First-principles data

Task: estimate the r2SCAN+rVV10 result for cubic Rb3YF6 (#225).
Answer: volume 21.4 Å³/atom
In experiments on Rb3YF6 (I4/mmm), the volume is 20.16 Å³/atom (diffraction).

Q: What does DFT-r2SCAN give for tetragonal MnPt12Sn3 (#123)?
A: The volume is 16.0 Å³/atom.

Q: What does DFT-r2SCAN give for orthorhombic AcPtAl (#62)?
A: The volume is 24.2 Å³/atom.

Task: estimate the r2SCAN+rVV10 result for monoclinic Zr4AsTe5 (#12).
Answer: volume 27.3 Å³/atom

Task: estimate the DFT-r2SCAN result for orthorhombic Ho2CoC (#71).
Answer: volume 19.9 Å³/atom

Task: estimate the DFT-HSE06 result for Y2TeS2 (Immm).
Answer: volume 30.2 Å³/atom

Task: estimate the r2SCAN+rVV10 result for cubic AsTe (#225).
Answer: volume 25.4 Å³/atom

Task: estimate the r2SCAN+rVV10 result for scheelite-type CaSeO4.
Answer: volume 12.2 Å³/atom

Task: estimate the DFT-r2SCAN result for Ti5NbMn4 (P4/mmm).
Answer: volume 14.4 Å³/atom

Task: estimate the r2SCAN+rVV10 result for rhombohedral SrZr(BO3)2 (#148).
Answer: volume 12.1 Å³/atom

Task: estimate the DFT-r2SCAN result for Zr4NiP (I422).
Answer: volume 18.4 Å³/atom

Task: estimate the vdW-DF-cx result for trigonal ordered GaTe0.5S0.5 (#156).
Answer: volume 30.9 Å³/atom

Q: What does OFR2 give for orthorhombic CoAl6 (#63)?
A: The volume is 14.6 Å³/atom.

Task: estimate the DFT-r2SCAN result for SrCuSn2 (Cmcm).
Answer: volume 25.5 Å³/atom
In experiments on it, the volume is 25.24 Å³/atom (diffraction).

Task: estimate the r2SCAN+rVV10 result for rhombohedral ordered CaTe0.25S0.75 (#160).
Answer: volume 33.5 Å³/atom

Q: What does DFT-r2SCAN give for orthorhombic Sc6Ni2In (#71)?
A: The volume is 20.5 Å³/atom.

Task: estimate the DFT-r2SCAN result for orthorhombic Pd5Al2 (#66).
Answer: volume 14.7 Å³/atom

Q: What does DFT-HSE06 give for rhombohedral TmSc(BO3)2 (#148)?
A: The volume is 10.7 Å³/atom.

Task: estimate the DFT-HSE06 result for trigonal AgPt2Se3 (#164).
Answer: volume 21.1 Å³/atom

Q: What does DFT-HSE06 give for orthorhombic Zr2SnO5 (#65)?
A: The volume is 14.0 Å³/atom.

Task: estimate the r2SCAN+rVV10 result for orthorhombic Rb2S (#62).
Answer: volume 34.1 Å³/atom
Experiment gives Rb2S (Fm-3m) a volume of 37.31 Å³/atom (diffraction).

Task: estimate the r2SCAN+rVV10 result for chalcopyrite CdGeAs2.
Answer: volume 24.9 Å³/atom

Task: estimate the DFT-r2SCAN result for orthorhombic Y2Te3 (#70).
Answer: volume 35.4 Å³/atom

Task: estimate the r2SCAN+rVV10 result for rhombohedral In2BiTe (#166).
Answer: volume 29.8 Å³/atom